DFT results

* NiRu in P4/mmm: PET-OMAD-S (machine-learned potential) atomic volume 11.9 Å³/atom
* barium metal (Ba) in Fm3̄m: PBE atomic volume 64.5 Å³/atom [experimental value: Ba (Im-3m): volume = 62.50 Å³/atom (5 K, diffraction)]
* tantalum mononitride (TaN) in P6₃/mmc: PBE atomic volume 10.7 Å³/atom [experimental value: volume = 9.89 Å³/atom (diffraction)]
* LiPt₇ in Fm3̄m: PBE atomic volume 15.1 Å³/atom [experimental value: volume = 14.41 Å³/atom (diffraction)]
* InAlPAs in P3m1, -1.2% biaxial strain parallel to (0001): PET-MAD-S 1.6 (machine-learned potential) atomic volume 23.8 Å³/atom
* WCo₂Al in P4/mmm: SevenNet-0 (machine-learned potential) atomic volume 12.6 Å³/atom
* PdRh₃ in Pm3̄m: PBEsol atomic volume 13.8 Å³/atom
* B1 potassium fluoride: PBE atomic volume 19.9 Å³/atom [experimental value: volume = 19.11 Å³/atom (diffraction)]
* TaMo₂N₃ in P6̄2m: MACE-MPA-0 (machine-learned potential) atomic volume 10.3 Å³/atom
* K₄ZnAs₂ in R3̄m: PBEsol atomic volume 35.6 Å³/atom [experimental value: volume = 36.67 Å³/atom (293 K, diffraction)]
* Ru₂Ti₃ in I4/mmm: MACE-MPA-0 (machine-learned potential) atomic volume 14.9 Å³/atom
* B2AsSb in R3m, +4.5% biaxial strain in the (11-20) plane: PET-MAD-S 1.6 (machine-learned potential) atomic volume 17.1 Å³/atom